Simulation summary

Compound; Space group; Case; measured; Functional; Remark; Calculated band gap [eV]
AsI3; R-3; -; band gap = 2.08 eV (293 K, indirect, optical absorption); r²SCANh; -; 3.00
Cs2HgSn3S8; P212121; on the r2SCAN+rVV10 structure; band gap = 2.72 eV (orthorhombic); G0W0 from r²SCAN, plus r²SCAN's shift by spin-orbit coupling; -; 3.08
orthorhombic ZnSiN2; Pna21; -; -; r²SCAN0; -; 6.00
FeAl2O4 spinel; -; -; -; PBE+D3; D3 may have made this false; 0.00
B1 SrS; -; -; band gap = 4.1 eV; HSE06; -; 3.46
rhombohedral CoTiO3; R-3; -; band gap = 2.36 eV (powder, UV-vis absorption); AM05; -; 0.00
cubic GaP; -; -; band gap = 2.2 eV (zincblende, 300 K); PBE; -; 1.58
Magnéli phase V5O9; P-1; -; band gap = 0.2 eV; PBE+U; -; 0.56